TaS2 (space group P-62c) by r²SCAN+rVV10 → formation energy -1.20 eV/atom [experiment: TaS2 (phase not stated): formation enthalpy = -1.223 eV/atom (298.15 K)]
Bi17GdTe17Se18S (space group Cm) by r²SCAN+rVV10 → formation energy -0.35 eV/atom
ReB3 (space group P-3m1) by r2SCAN → formation energy -0.31 eV/atom
ReHf (space group Pm-3m) by r2SCAN → formation energy -0.34 eV/atom
Al2Nb2GeSi (space group Pmma) by r2SCAN → formation energy -0.41 eV/atom
FeCo2Ni2 (space group Cmmm) by r2SCAN → formation energy -0.07 eV/atom
CdDyCsS3 (space group Cmcm) by r²SCAN+rVV10 → formation energy -1.70 eV/atom
V10FeAl (space group P-3m1) by r2SCAN → formation energy -0.09 eV/atom
CdBa3Si2 (space group P21/c) by HSE06 → formation energy -0.32 eV/atom
Zn4O3S (space group I-42m) by r2SCAN → formation energy -1.40 eV/atom
Co4Ge3Sb6Se3 (space group R-3) by r²SCAN+rVV10 → formation energy -0.20 eV/atom
Cs2Ge2SiO7 (space group P1) by r²SCAN+rVV10 → formation energy -2.21 eV/atom
Cd2SiO4 (space group Fddd) by HSE06 → formation energy -1.91 eV/atom
B11C12N9 (space group Fmm2) by r2SCAN → formation energy -0.74 eV/atom
Ag2SbAsO6 (space group Imma) by r2SCAN → formation energy -1.03 eV/atom
CsCl-type PdSc by r2SCAN → formation energy -0.91 eV/atom [experiment: formation enthalpy = -178.6 kJ/mol (powder, direct synthesis calorimetry)]